Calculated properties

Ga2AlP3 (space group I-4m2) (at 8 GPa) was studied in PBE, where its total (electronic + ionic) dielectric constant equals 11.
Within PBEsol, TiSiO4 (space group Cmmm) (remark: doubtful) is found to have a total (electronic + ionic) dielectric constant of 103. As measured, Ti0.5Si0.5O2 (alloy) has a static permittivity of 23 (sol-gel film calcined at 600 C, 0.5 kHz to 13 MHz, approximate).
Within PBEsol, Al2ScN3 (space group P3m1) is found to have a total (electronic + ionic) dielectric constant of 11.
Within PBEsol, Mg2HgS2Se (space group P3m1) (remark: doubtful) is found to have a total (electronic + ionic) dielectric constant of 11.
HfZrO4 (space group P-4m2) was studied in PBE, where its total (electronic + ionic) dielectric constant equals 138. As measured, Hf0.5Zr0.5O2 (alloy, mixed orthorhombic/tetragonal) has a static permittivity of 36 (298 K, 10 nm ALD film, oxygen-rich (10 s ozone dose), 1 kHz, zero bias, small-signal capacitance).
zinc blende ZnS (space group F-43m) (6 GPa) was studied in PBE, where its total (electronic + ionic) dielectric constant equals 8. As measured, ZnS (F-43m) at ambient pressure has a static permittivity of 8.9 (300 K, oscillator fit to infrared reflectivity).
Within PBE, 2H-CuGaO2 is found to have a total (electronic + ionic) dielectric constant of 11.
fluorite HfO2 was studied in PBE, where its total (electronic + ionic) dielectric constant equals 39. In experiments on it, the static permittivity is 22 (single crystal, 298 K, stabilized with 15% yttria).
KMgSb (space group P4/nmm) (-4.5% equibiaxial strain in (110), other strain components zero) was studied in LDA (remark: doubtful), where its total (electronic + ionic) dielectric constant equals 11.
Sc3In2N5 (space group Immm) was studied in PBEsol (remark: doubtful), where its total (electronic + ionic) dielectric constant equals 46.
Within PBE, MgZnF4 (space group Cmmm) (+1.5% shear strain between [010] and [001]) is found to have a total (electronic + ionic) dielectric constant of 7.
Within PBE, Y2O3 (space group R-3c) (+1.5% equibiaxial strain in (0001), other strain components zero) is found to have a total (electronic + ionic) dielectric constant of 19. When unstrained Y2O3 (cubic, Ia-3) is measured, the static permittivity is 15.